First-principles data

compound & symmetry & system & functional & remark & result & measured \\
\hline
Cd$_{4}$Bi$_{2}$O & I4/mmm, tetragonal & - & r²SCAN & - & density 8.790 g/cm³; mean distance to the nearest neighbour 2.505 Å; lattice constant a 4.778 Å; lattice constant c 14.62 Å; mean distance from the Cd site to its first shell of neighbours 2.364 Å & - \\
TaWRu$_{3}$ & Cmcm, orthorhombic & - & r²SCAN & - & density 14.53 g/cm³; mean distance to the nearest neighbour 2.579 Å; lattice constant a 4.501 Å; lattice constant b 15.09 Å; lattice constant c 4.498 Å; mean distance from the W site to its 14 nearest neighbours 2.883 Å & - \\
Rb$_{2}$PdClF$_{2}$Br & Amm2, orthorhombic & - & HSE & - & density 3.823 g/cm³; mean distance to the nearest neighbour 2.379 Å; lattice constant a 4.076 Å; lattice constant b 10.89 Å; lattice constant c 8.425 Å; mean distance from F to its nearest neighbour 1.973 Å & - \\
Na2TeO4 & I4/mmm & - & HSE & - & density 4.378 g/cm³; mean distance to the nearest neighbour 1.987 Å; lattice constant a 3.864 Å; lattice constant c 12.07 Å; mean distance from the Na site to its 9 nearest neighbours 2.682 Å & Na2TeO4 (orthorhombic, Pbcn): density = 4.28 g/cm³ (measured density) \\
In$_{4}$PBi$_{3}$ & P$\bar{4}$3m, cubic & - & r²SCAN & - & density 6.634 g/cm³; mean distance to the nearest neighbour 2.738 Å; lattice constant a 6.539 Å; mean distance from the P site to its 4 nearest neighbours 2.640 Å & - \\
CrCu$_{2}$ScN & P4/mmm, tetragonal & - & GGA-PBEsol & - & density 6.427 g/cm³; mean distance to the nearest neighbour 2.118 Å; lattice constant a 4.024 Å; lattice constant c 3.799 Å; mean distance from the Cu site to its 2 nearest neighbours 2.012 Å & - \\
NiCu & Pm-3m & - & r²SCAN & - & density 9.298 g/cm³; mean distance to the nearest neighbour 2.420 Å; lattice constant a 2.795 Å; mean distance from the Ni site to its 8 nearest neighbours 2.420 Å & - \\
CdPt$_{2}$In & Pmm2, orthorhombic & - & r²SCAN & - & density 14.75 g/cm³; mean distance to the nearest neighbour 2.834 Å; lattice constant a 2.950 Å; lattice constant b 4.822 Å; lattice constant c 4.885 Å; mean distance from the Cd site to its 12 nearest neighbours 2.929 Å & - \\
NaCdPTe4 & I-4 & - & r²SCAN & - & density 4.208 g/cm³; mean distance to the nearest neighbour 2.607 Å; lattice constant a 7.226 Å; lattice constant c 10.23 Å; mean distance from the Te site to its first shell of neighbours 2.468 Å & - \\
Au$_{2}$InGaTe$_{4}$ & I$\bar{4}$2m, tetragonal & - & r²SCAN & - & density 7.125 g/cm³; mean distance to the nearest neighbour 2.707 Å; lattice constant a 6.326 Å; lattice constant c 12.69 Å; mean distance from the Au site to its 4 nearest neighbours 2.726 Å & - \\
Tl$_{2}$AsBi & I$\bar{4}$2d, tetragonal & - & r²SCAN & - & density 8.073 g/cm³; mean distance to the nearest neighbour 2.795 Å; lattice constant a 6.606 Å; lattice constant c 13.06 Å; mean distance from the Tl site to its 4 nearest neighbours 2.854 Å & - \\
Ga3AlN2P2 & Cmm2 & - & r²SCAN & - & density 4.428 g/cm³; mean distance to the nearest neighbour 2.072 Å; lattice constant a 7.017 Å; lattice constant b 7.056 Å; lattice constant c 4.940 Å; mean distance from the P site to its 4 nearest neighbours 2.286 Å & - \\
TaZrN$_{2}$ & P$\bar{6}$2m, hexagonal & - & r²SCAN & - & density 10.84 g/cm³; mean distance to the nearest neighbour 2.260 Å; lattice constant a 5.240 Å; lattice constant c 5.803 Å; mean distance from the Zr site to its 6 nearest neighbours 2.277 Å & - \\
Co1 Fe1 Te2 & P$\bar{3}$m1 & - & r²SCAN & - & density 8.937 g/cm³; mean distance to the nearest neighbour 2.591 Å; mean distance from Co to its 8 nearest neighbours 2.621 Å; mean distance from Fe to its 8 nearest neighbours 2.608 Å & - \\
Be1 Hg1 S4 Zn2 & R3m & - & r²SCAN & - & density 4.948 g/cm³; mean distance to the nearest neighbour 2.266 Å; lattice constant a 3.784 Å; lattice constant c 38.05 Å; mean distance from the Hg site to its 4 nearest neighbours 2.516 Å & - \\
zincblende CdSe & F$\bar{4}$3m, cubic & uniaxial strain ε = -3% along [110] & HSE & - & density 5.539 g/cm³; mean distance to the nearest neighbour 2.649 Å; shortest distance from Cd to its first shell of neighbours 2.649 Å; longest distance from Cd to its first shell of neighbours 2.656 Å; mean transverse strain 1.015 % & unstrained CdSe (sphalerite, F-43m): density = 5.674 g/cm³ \\
MnPd2 & Immm & - & r²SCAN & not the ground state & density 9.848 g/cm³; mean distance to the nearest neighbour 2.692 Å; lattice constant a 2.875 Å; lattice constant b 3.579 Å; lattice constant c 8.777 Å; mean distance from the Pd site to its 12 nearest neighbours 2.787 Å & - \\
rhombohedral perovskite CsGeBr$_{3}$ & - & - & HSE & - & density 3.905 g/cm³; mean distance to the nearest neighbour 2.828 Å; lattice constant a 7.999 Å; lattice constant c 10.25 Å; mean distance from the Br site to its first shell of neighbours 2.534 Å & a = 7.899, c = 9.998 Å (powder X-ray diffraction) \\
Mg$_{4}$La$_{5}$Y$_{3}$ & I4/mmm, tetragonal & - & r²SCAN & - & density 4.605 g/cm³; mean distance to the nearest neighbour 3.408 Å; lattice constant a 5.438 Å; lattice constant c 25.81 Å; mean distance from La to its 12 nearest neighbours 3.657 Å; mean distance from Y to its 12 nearest neighbours 3.597 Å & - \\
Sc$_{2}$ZrTe$_{4}$ & Cmmm, orthorhombic & - & r²SCAN & - & density 5.818 g/cm³; mean distance to the nearest neighbour 2.906 Å; lattice constant a 8.407 Å; lattice constant b 11.54 Å; lattice constant c 4.068 Å; mean distance from the Zr site to its 6 nearest neighbours 2.956 Å & - \\
Mo3WN2 & Pmm2 & - & r²SCAN & - & density 11.54 g/cm³; mean distance to the nearest neighbour 2.118 Å; lattice constant a 2.876 Å; lattice constant b 4.191 Å; lattice constant c 5.964 Å; mean distance from Mo to its 2 nearest neighbours 2.118 Å & - \\
Ga3AlN2Sb2 & Cmm2 & - & r²SCAN & - & density 5.680 g/cm³; mean distance to the nearest neighbour 2.140 Å; lattice constant a 6.574 Å; lattice constant b 8.000 Å; lattice constant c 5.644 Å; mean distance from Sb to its 4 nearest neighbours 2.682 Å & - \\
W$_{2}$CSi & Pmn2$_{1}$, orthorhombic & - & r²SCAN & - & density 13.09 g/cm³; mean distance to the nearest neighbour 2.180 Å; lattice constant a 3.012 Å; lattice constant b 6.596 Å; lattice constant c 5.208 Å; mean distance from the W site to its first shell of neighbours 2.091 Å & - \\
SrCaPt$_{2}$Ga$_{2}$ & P$\bar{3}$m1, trigonal & - & r²SCAN & - & density 8.139 g/cm³; mean distance to the nearest neighbour 2.755 Å; lattice constant a 4.351 Å; lattice constant c 8.180 Å; mean distance from the Ca site to its 12 nearest neighbours 3.123 Å & - \\